{"compound": "RbCsO₂", "space_group": "Pmmm", "system": "(2+2) SL", "method": "PBEsol", "mean distance from Cs to its 6 nearest neighbours [Å]": 2.948}
{"compound": "PtPdGeSi", "space_group": "P2₁", "system": "(2+2) SL", "method": "WC", "calculated band gap [eV]": 0.00}
{"compound": "SnZnO₂", "space_group": "P4mm", "system": "(3+3) SL", "method": "r²SCAN+rVV10", "calculated band gap [eV]": 1.15}
{"compound": "Ni₂PtCoFe₂Pd₂", "space_group": "Pmmm", "system": "(2+2) SL", "method": "MACE-MPA-0 (machine-learned potential)", "volume [Å³ per atom]": 13.1}
{"compound": "vacancy-ordered double perovskite cesium hexachlorotungstate(IV)", "measured": "formation enthalpy -1446 kJ/mol (298 K, combustion calorimetry)", "method": "PBEsol", "formation energy [eV per atom]": -1.45}
{"compound": "CsAlF4", "space_group": "I-4m2", "method": "r2SCAN", "formation energy [eV per atom]": -3.55}
{"compound": "nickel bromide", "system": "2D sheet", "method": "rSCAN", "remark": "doubtful: it includes the strain energy of another functional's geometry", "formation energy [eV per atom]": -0.80}
{"compound": "AlBNAs", "space_group": "P3m1", "method": "MACE-MPA-0 (machine-learned potential)", "volume [Å³ per atom]": 12.7}
{"compound": "WSe2", "system": "sheet, two layers, turned 180°, Se over a hollow", "method": "PW91", "electron affinity [eV]": 3.58}
{"compound": "vanadium disulfide", "system": "2D sheet, parallel-stacked bilayer with S directly above non-interfacial S", "method": "LDA", "density of states within about 0.2 eV of the Fermi level [states/eV per atom]": 0.689}
{"compound": "YLaCF", "space_group": "P3m1", "system": "(3+3) SL", "method": "PBEsol", "volume [Å³ per atom]": 17.3}
{"compound": "Al3PAs2", "space_group": "Imm2", "method": "LDA", "remark": "doubtful", "mean electron effective mass [electron masses]": 0.34}
{"compound": "SnPbSTe", "space_group": "P4/mmm", "method": "PET-MAD-S 1.6 (machine-learned potential)", "volume [Å³ per atom]": 30.2}
{"compound": "Ta3Ti3BSi2", "space_group": "P-62m", "system": "1 + 1 superlattice", "method": "PBEsol", "remark": "doubtful", "density of states within about 0.4 eV of the Fermi level [states/eV per atom]": 0.675}
{"compound": "ZnCd₃TeSSe₂", "space_group": "Pm", "system": "(2+2) SL", "method": "PBEsol", "remark": "doubtful: the cells may differ in a second way, such as a distortion that only some of them made, so their differences needn't come from the stated change", "mean electron effective mass [electron masses]": 0.07}
{"compound": "AgPtMo₂", "space_group": "Pmm2", "method": "TPSS", "density of states within about 0.4 eV of the Fermi level [states/eV per atom]": 0.656}
{"compound": "Zr₂CN", "space_group": "P-3m1", "system": "(1+1) SL", "method": "optB88-vdW", "volume [Å³ per atom]": 12.8}
{"compound": "Ni₃CuFeY", "space_group": "P-6m2", "method": "LDA", "remark": "doubtful: it includes the strain energy of another functional's geometry", "formation energy [eV per atom]": -0.23}
{"compound": "diamond-cubic germanium", "space_group": "Fd-3m", "measured": "shear modulus 53 GPa, Young's modulus 130 GPa, C11 128.35 GPa (single crystal, 298 K), C12 48.3 GPa (single crystal, 300 K), C44 67.7 GPa (diamond structure, 298 K)", "method": "LDA", "shear modulus (Hill average) [GPa]": 48.29, "Young's modulus (Hill average) [GPa]": 117.1, "elastic constant C11 [GPa]": 114.2, "elastic constant C12 [GPa]": 44.84, "elastic constant C44 [GPa]": 60.31}
{"compound": "Mo₂SrBaO₆", "space_group": "P4/mmm", "method": "PBEsol", "formation energy [eV per atom]": -2.53}
{"compound": "Sn₂Pb₂TeSSe₂", "space_group": "P4/mmm", "system": "(1+1) SL", "method": "rev-vdW-DF2", "elastic constant C44 [GPa]": 15.72, "Poisson's ratio (Hill average)": 0.259, "longitudinal speed of sound in a polycrystal [km/s]": 3.496, "transverse speed of sound in a polycrystal [km/s]": 1.994, "elastic Debye temperature [K]": 211.8}
{"compound": "VMoS₂Te₂", "space_group": "P3m1", "method": "PBE+D3(BJ)", "volume [Å³ per atom]": 20.0}
{"compound": "Ru2Ni", "space_group": "P-3m1", "method": "PBEsol", "density of states within about 0.4 eV of the Fermi level [states/eV per atom]": 1.300}
{"compound": "SnGe₃S₂TeSe", "space_group": "Pm", "system": "(1+1) SL", "method": "LDA", "mean electron effective mass [electron masses]": 0.35}
{"compound": "Al₂Cu₂AgNi", "space_group": "P4mm", "system": "(2+2) SL", "method": "MACE-MPA-0 (machine-learned potential)", "volume [Å³ per atom]": 13.4}
{"compound": "PtPdCoFeB₄", "space_group": "Pm", "system": "(1+1) SL", "method": "PBE", "density of states within about 0.4 eV of the Fermi level [states/eV per atom]": 0.308}
{"compound": "Mg₂AuNi", "space_group": "P4/mmm", "method": "r2SCAN", "density of states within about 0.4 eV of the Fermi level [states/eV per atom]": 0.455}
{"compound": "TaNb3C4", "space_group": "Pmm2", "method": "PBE", "volume [Å³ per atom]": 11.2}
{"compound": "Ca₂Cs₂Br₃Cl₃", "space_group": "P-6m2", "system": "(1+1) SL", "method": "PBE", "mean electron effective mass [electron masses]": 0.51}
{"compound": "CoMoTa₂", "space_group": "Fm-3m", "method": "PW91", "density of states within about 0.4 eV of the Fermi level [states/eV per atom]": 0.710, "spin polarisation near the Fermi level [%]": 27.28, "largest spin moment on one atom [μB]": 0.949}
{"compound": "GaAlN₂", "space_group": "P-4m2", "system": "(3+3) SL", "method": "PBEsol", "hole mass (harmonic mean over directions) [m_e]": 0.607}
{"compound": "SnGeSTe", "space_group": "P4mm", "method": "PBEsol", "formation energy [eV per atom]": -0.25}